Compound & Symmetry & System & experimental value & Functional & Remark & Work function [eV] \\
\hline
NbC & - & (001)-oriented film, thickness of about 11 Å, with substitution of the outermost Nb by Hf & - & PBEsol & - & 3.42 \\
In$_{6}$Al(100) surface & C2/m & 11.7 Å thin film & - & PBE & - & 3.85 \\
YSc(11-20) surface & P-6m2 & 6.9 Å thin film & - & PBEsol & - & 3.01 \\
NiCu(110) surface & Pm-3m & 4.0 Å thin film & - & PBE & - & 4.92 \\
PdNiSi$_{2}$(100) surface & Pmn2$_{1}$ & 10.2 Å thin film & - & PBEsol & - & 4.76 \\
PtCu$_{2}$Al$_{2}$(001) surface & C2/m & 13.4 Å thin film & - & r2SCAN & - & 3.76 \\
BaNi$_{2}$As$_{2}$(001) surface & C2/m & 7.9 Å thin film & - & PBEsol & - & 3.96 \\
VTaC$_{2}$(110) surface & P4/mmm & 8.7 Å thin film & - & PBE & - & 3.80 \\
SnMgTiTe$_{4}$ & - & neutral vacancy on the Ti sublattice in a sheet, 28 atoms per supercell & - & r2SCAN & doubtful & 5.27 \\
TaGe$_{2}$(0001) surface & P6$_{2}$22 & 13.6 Å thin film & - & vdW-DF-cx & - & 4.54 \\
BaSi & - & (100)-oriented film, thickness of about 8 Å, with substitution of the outermost Ba by Sr & - & PBE & - & 3.37 \\
PtSe$_{2}$ & - & As replacing Se in a sheet, 1 out of 24 & - & PBE & doubtful & 5.34 \\
Ca$_{2}$Au$_{2}$Pb(100) surface & P4/mbm & 11.9 Å thin film & - & r2SCAN & - & 2.86 \\
θ-Al2Cu & I4/mcm & (101) surface, 9.5 Å film & - & PBE+D4 & - & 4.55 \\
Fe & - & (0001)-oriented film, thickness of about 10 Å, with substitution of the outermost Fe by Ni & - & PBEsol & doubtful & 5.05 \\
Au & - & (311)-oriented film, thickness of about 9 Å, with substitution of the outermost Au by Al & - & rev-vdW-DF2 & - & 4.81 \\
face-centered cubic Ag(111) surface & - & 7.2 Å thin film & work function = 4.46 eV ((111) face) & LDA & - & 5.02 \\
InGaAlSb$_{3}$(010) surface & Imm2 & 6.7 Å thin film & - & PBEsol & doubtful & 4.66 \\
HfTiN(100) surface & Cmmm & 3.5 Å thin film & - & PBEsol & - & 3.85 \\
WAs$_{2}$(100) surface & C2/m & 12.0 Å thin film & - & PBE & - & 4.62 \\
B2 FeRh(110) surface & Pm-3m & 6.4 Å thin film & - & PBE & - & 4.81 \\
Ti2BC & - & (100) film, about 9 Å thick (on the ordered crystal's own axes), with Mn for the outermost Ti & - & r2SCAN & - & 4.35 \\
Hf$_{5}$CN$_{4}$(001) surface & I4/m & 4.6 Å thin film & - & PBE & - & 2.76 \\
Ca$_{3}$Au(100) surface & Pnma & 7.8 Å thin film & - & PBEsol & - & 2.55 \\